Calculated properties

Compound  Space group  System  Method  Remark  Atomic volume [Å³/atom]  experiment
K<sub>2</sub>H<sub>6</sub>SiO<sub>6</sub>  R-3  -  MACE-MPA-0 (machine-learned potential)  -  10.2  -
LiRuF<sub>6</sub>  P312  -  PBEsol  -  12.1  -
Ti<sub>6</sub>PtAs<sub>2</sub>  P-62m  -  PET-OMat-S (machine-learned potential)  -  16.5  -
ordered Mg<sub>0.5</sub>Hg<sub>0.5</sub>S  R-3m  -  r2SCAN  -  24.1  -
Ba<sub>2</sub>Sr<sub>4</sub>ZrO<sub>8</sub>  I4/mmm  -  rigid-ion Morse (force field)  -  18.9  -
ordered In<sub>0.25</sub>Al<sub>0.75</sub>As<sub>0.5</sub>P<sub>0.5</sub>  P3m1  -  PET-OMat-S (machine-learned potential)  -  23.5  -
Co3Al  Fm-3m  -  EAM (force field)  -  12.0  -
TlCdFI<sub>2</sub>  P2<sub>1</sub>/m  -  vdW-DF3-opt1  -  30.6  -
V4InSiC2  P-6m2  -  HSE03  -  12.0  -
Si<sub>5</sub>C  Imm2  external pressure of 6 GPa  PET-OMAD-S (machine-learned potential)  -  15.4  -
HgGa<sub>4</sub>P<sub>4</sub>Te  R3m  -  HSE06  -  22.7  -
ordered Ba<sub>0.25</sub>Sr<sub>0.75</sub>Te  Pm-3m  -  vdW-DF-cx  -  38.0  -
Gd<sub>3</sub>ScO  Pm-3m  external pressure of 6 GPa  HISS  not the ground state  23.0  -
ordered Ba<sub>0.5</sub>Sr<sub>0.5</sub>Zn  P4/mmm  -  LDA  -  26.2  -
Zr4PtCu  I422  -  PET-OMAD-S (machine-learned potential)  -  18.9  -
CaPdO<sub>3</sub>  P6<sub>3</sub>22  -  SevenNet-0 (machine-learned potential)  -  13.9  -
Mg6SiSn  Amm2  -  r2SCAN  -  21.2  -
trigonal barium disilicide  P-3m1  -0.75% biaxial strain parallel to (10-10)  SevenNet-0 (machine-learned potential)  -  25.6  unstrained BaSi2 (P-3m1): volume 25.20 Å³/atom (diffraction)
GaAl4P2As3  I-4m2  -  GFN1-xTB (tight binding)  -  21.8  -
ZrTeHBr  R3m  -  rVV10  -  21.6  -
Cu<sub>2</sub>In  C2/c  -  r2SCAN+rVV10  -  14.6  -
ordered Al<sub>0.5</sub>In<sub>0.5</sub>P<sub>0.25</sub>As<sub>0.25</sub>Sb<sub>0.5</sub>  Fmm2  +2% uniaxial deformation along [100]  PET-OMat-S (machine-learned potential)  -  29.1  -
Gd<sub>2</sub>La<sub>2</sub>ON<sub>3</sub>  Pm  -  r2SCAN  -  16.6  -
CaSbO<sub>2</sub>Cl  P2<sub>1</sub>/m  -  PET-MAD-S 1.6 (machine-learned potential)  -  19.2  -
TaW2MoP4  Amm2  -  r2SCAN  -  14.8  -
Mg<sub>4</sub>TeO<sub>7</sub>  R3  -  rMS-RPBEl  -  12.8  -
ordered Si<sub>0.25</sub>Ge<sub>0.75</sub>  R3m  -1.5% biaxial strain parallel to (0001)  GFN1-xTB (tight binding)  -  23.3  -
LaRhGa<sub>6</sub>  P4/mmm  -  HSE03  -  18.9  -
chalcostibite copper antimony disulfide  Pnma  +0.5% uniaxial deformation along [001]  PET-OMat-S (machine-learned potential)  -  21.3  unstrained CuSbS2 (Pnma): volume 20.69 Å³/atom (diffraction)
FeNi<sub>5</sub>  P2/m  -  HSE06  -  11.3  -
ordered Hf<sub>2.5</sub>Ti<sub>0.5</sub>Fe<sub>2</sub>Ni  I4/mmm  -  r2SCAN  -  15.0  -
CoNi<sub>2</sub>Ga  P4/mmm  -3% uniaxial deformation along [001]  HSE06  doubtful  12.2  -